DFT results

compound & symmetry & case & functional & remark & result & experiment \\
\hline
Zr$_3$Be$_4$As (zirconium beryllium arsenide) & R$\bar{3}$m & - & r2SCAN+rVV10 & - & mass per unit volume 5.29 g/cm³; atomization energy per atom 5.09 eV atom⁻¹; DOS at the Fermi level 0.334 per eV per atom & - \\
TlAuS$_2$ (thallium gold sulfide) & P3$_1$21 & - & r2SCAN+rVV10 & - & compression modulus 31 GPa & - \\
Bi2 Ge1 Te4 & R$\bar{3}$m & - & r2SCAN+D4 & - & mean atomic volume 32.8 Å^3/atom & volume 29.61 Å³/atom (diffraction) \\
PaMn2P2 & I4/mmm & - & r2SCAN meta-GGA & - & mean atomic volume 15.2 Å^3/atom & - \\
Li2PtS2 & Immm & - & HSE06 hybrid DFT & - & calculated E$_{gap}$ 2.09 eV & - \\
UAsS & P4/nmm & - & DFT (PBEsol) & the magnetic order is undecided & maximum local magnetic moment 1.87 Bohr magnetons; magnetic polarization J 0.46 T; abs((N_↑ − N_↓)/(N_↑ + N_↓)) at E$_F$ 82 %; energy of the lowest non-ferromagnetic order relative to the ferromagnetic state 2 meV per magnetic atom & ordered moment 1.14 μB (for U, neutron diffraction), saturation moment per atom 0.39 μB (4.2 K, spontaneous moment from easy-axis magnetisation) \\
Fe$_{11}$O$_{16}$ (iron oxide) & P1 & - & r2SCAN+U & - & calculated E$_{gap}$ 0.97 eV & - \\
intermetallic Na$_2$MgSn & F$\bar{4}$3m & - & r2SCAN meta-GGA & - & formation enthalpy -0.25 eV atom⁻¹ & - \\
Hf5Ni8Ir2Pt5 & P4/mmm & - & r2SCAN meta-GGA & - & mean atomic volume 14.2 Å^3/atom & - \\
MnCo3C & Pm-3m & double counting: fixed, kelvin: 600 & PBEsol+DMFT at 600 K with a fixed double counting & - & magnetic-ion share of the DMFT DOS at the gap edge where that share is smaller (0 if gapless or if a wide band sets the gap) 0.0 % & - \\
intermetallic MnNi$_2$Cu & I4/mmm & - & DFT (PBE) & - & maximum local magnetic moment 3.21 Bohr magnetons; magnetic polarization J 0.00 T; abs((N_↑ − N_↓)/(N_↑ + N_↓)) at E$_F$ 0.0 %; energy of the lowest non-ferromagnetic order relative to the ferromagnetic state -35 meV per magnetic atom & - \\
Ca$_2$PtRhO$_6$ (calcium platinum rhodium oxide) & P2$_1$/c & - & r2SCAN meta-GGA & - & spin polarisation of the current along its most favourable direction 0.0 %; maximum altermagnetic spin splitting 0.00 eV; avg. altermagnetic splitting ΔE$_{avg}$ 0.000 eV; E(lowest non-altermagnetic order) − E(lowest altermagnetic order) -4.1 meV per magnetic atom & - \\
YScSe$_3$ (yttrium scandium selenide) & Fddd & - & r2SCAN+rVV10 & - & mass per unit volume 4.65 g/cm³; E$_{compound}$ − E$_{competing}$ phases 0 meV per atom; atomization energy per atom 5.42 eV atom⁻¹ & - \\
Cs$_3$Mn$_4$F$_{12}$ (cesium manganese fluoride) & P4/mmm & - & HSE06 hybrid DFT & - & calculated E$_{gap}$ 0.00 eV & - \\
intermetallic Y$_2$AuZn$_2$Sn & P3m1 & - & r2SCAN meta-GGA & - & calculated E$_{gap}$ 0.00 eV & - \\
LiNiCoF$_5$ (lithium nickel cobalt fluoride) & C2/c & - & r2SCAN+U & - & mass per unit volume 3.58 g/cm³; E$_{compound}$ − E$_{competing}$ phases 87 meV per atom & - \\